First-principles data

1. LaYO2Te (I4mm), (100) surface, 8.0 Å film: rVV10 (remark: doubtful: it includes the strain energy of another functional's geometry) surface energy σ 1.1 J/m^2
2. Al3NP2 (P3m1), neutral vacant P site (site 1 of 4), 48-atom cell, from the pure elements: r2SCAN meta-GGA E_f 3.2 eV
3. Pd2Ge (P31m), In-for-Ge substitution (site 1 of 2), 1 in 9: r2SCAN+SOC (remark: doubtful: it includes the strain energy of another functional's geometry) substitution energy E_sub 0.7 eV
4. TiMo3Se3Te5 (P1), neutral Ti-on-Mo antisite defect (next to 1 Se and 5 Te), 24-atom cell: r2SCAN+rVV10 average outward breathing displacement of the defect's nearest neighbours 0.010 Å, maximum host-atom displacement Δr_max 0.087 Å
5. MoVS3Se (Pm), 2D slab, 1 layer: r2SCAN+D3(BJ) heat of formation -0.9 eV/atom
6. KBa3Ru2O9 (P-3m1), P-for-O substitution (5-fold site), 1 in 18: HSE06 hybrid DFT (remark: not the ground state) DOS near EF (about ±0.4 eV) 0.148 states/eV per atom, spin polarization near the Fermi level 99.53 %, total spin moment ms of the cell 9 μ_B, max. atomic spin moment ms 1.594 μ_B
7. B2 NiMn (Pm-3m): r2SCAN meta-GGA length of lattice vector a 2.920 Å; vs experimental value: a = 2.97 Å (β, cubic, powder, precipitate isolated from aged Fe-Ni-Mn martensite, X-ray diffraction)
8. VNi6In (P4/mmm): r2SCAN meta-GGA length of lattice vector a 3.610 Å, cell length c 7.177 Å
9. Ba2Ag4Ga3Al (C222), neutral Al-on-Ag antisite defect (site 1 of 3), 30-atom cell, from the pure elements: GGA-PBEsol E_f -0.4 eV
10. ScTeSe4 (C2/m), 2D slab, 3 layers: HSE06+D3(BJ) (remark: doubtful: the cells may differ in a second way, such as a distortion that only some of them made, so their differences needn't come from the stated change) workfunction 6.1 eV
11. CdAl4As4Se (R3m): HSE06 hybrid DFT theoretical minimum direct energy gap 2.342 eV
12. Hf2NiAl3 (P6_3/mmc), neutral vacant Ni site, 36-atom cell, from the pure elements: r2SCAN meta-GGA E_f 2.9 eV
13. NbPtS2Se2 (Cm): PBEsol+DMFT largest persistent d-electron local moment in the paramagnet 0.160 μ_B, largest instantaneous d-shell magnetic moment 1.680 μ_B, quasiparticle mass enhancement factor m*/mb 1.065
14. BaY3Ru (P6_3/mmc), neutral vacant Ru site, 30-atom cell, from the pure elements: PET-OMat-S (machine-learned potential) E_f 2.0 eV
15. Ga3N2P (P3m1), In-for-Ga substitution (next to 1 N), 1 in 12: DFT-LDA DOS near EF (about ±0.4 eV) 0.086 states/eV per atom
16. MgScIrNi (F-43m), (110) surface, 8.8 Å film: GGA-PBEsol theoretical VBM–CBM gap 0.0 eV
17. Ru4CoNi3Al8 (I4/mmm): r2SCAN meta-GGA cell volume per atom 12 A^3/atom
18. In3Al4P6As (Cm), neutral In vacancy (site 2 of 3), 42-atom cell: HSE06 hybrid DFT (remark: doubtful: the moment doesn't fit the electron count, so bands are partly filled on this k-mesh) theoretical maximum bandgap in the neighbourhood of the Fermi energy 1.119 eV, theoretical occupied-unoccupied gap 0.000 eV, total spin moment ms of the cell 2 μ_B, max. atomic spin moment ms 0.483 μ_B
19. Ge10Si3C3 (P3m1), neutral vacant Ge site (site 3 of 10), 48-atom cell: r2SCAN meta-GGA (remark: doubtful: a label or description may not fit the structure that was computed) average outward breathing displacement of the defect's nearest neighbours -0.507 Å
20. VMo3Ru12 (Imm2): HISS (remark: doubtful: it includes the strain energy of another functional's geometry) VRu3–MoRu3 mixing energy (P63/mmc endmembers as reference) 12.61 meV per atom
21. HfTiAuCu (P4mm), (110) surface, 6.9 Å film: MACE-MPA-0 (machine-learned potential) surface energy σ 1.5 J/m^2
22. Ca4GeTe5 (I4): PET-OMAD-S (machine-learned potential) Voigt–Reuss–Hill shear modulus 25.08 GPa, E_VRH 61.48 GPa, elastic stiffness coefficient c11 87.93 GPa, elastic stiffness coefficient c12 17.98 GPa, elastic stiffness coefficient c13 9.00 GPa, elastic stiffness coefficient c33 88.69 GPa
23. CaMg6Cu6 (C2/m): r2SCAN meta-GGA DOS near EF (about ±0.4 eV) 0.391 states/eV per atom
24. UCu2Ge2 (I4/mmm): optB86b-vdW DOS near EF (about ±0.2 eV) 1.312 states/eV per atom, spin polarization near the Fermi level 76.80 %, max. atomic spin moment ms 2.215 μ_B; vs experimental value: ordered moment 1.6 μB (ThCr2Si2 type, for U)
25. RbPdCuF5 (Imma), neutral vacant Pd site, 32-atom cell: GGA-PBEsol DOS near EF (about ±0.4 eV) 0.318 states/eV per atom, spin polarization near the Fermi level -39.26 %, total spin moment ms of the cell 2.027 μ_B, max. atomic spin moment ms 0.707 μ_B
26. L12 Fe3Ga (Pm-3m), Hg-for-Ga substitution, 1 in 8: r2SCAN meta-GGA substitution energy E_sub 1.9 eV
27. Pt2GaSi (P2_1/m), (0 0 1)-oriented surface, 18.7 Å film: WC workfunction 4.0 eV
28. delafossite silver aluminium oxide (R-3m), Zn-for-Ag substitution, 1 in 7: r2SCAN meta-GGA theoretical maximum bandgap in the neighbourhood of the Fermi energy 1.244 eV, theoretical occupied-unoccupied gap 0.000 eV; vs experimental value: undoped AgAlO2 (3-layer polytype, R-3m): band gap 3.2 eV (powder, diffuse reflectance)
29. ZrPtSe2Te2 (P3m1), neutral vacant Te site (site 4 of 4), 36-atom cell, from the pure elements: HSE06 hybrid DFT (remark: doubtful: it includes the strain energy of another functional's geometry) E_f 1.6 eV
30. MgMnCr4Se8 (F-43m): MS1 theoretical maximum bandgap in the neighbourhood of the Fermi energy 1.067 eV, theoretical occupied-unoccupied gap 1.067 eV
31. Hf2FeIn (P4/mmm), (110) surface, 10.7 Å film: HISS theoretical VBM–CBM gap 0.0 eV
32. SrAu2Sn2 (P2_1/m), (0 1 0)-oriented surface, 9.2 Å film: r2SCAN+SOC (remark: doubtful: the cells may differ in a second way, such as a distortion that only some of them made, so their differences needn't come from the stated change) workfunction 3.9 eV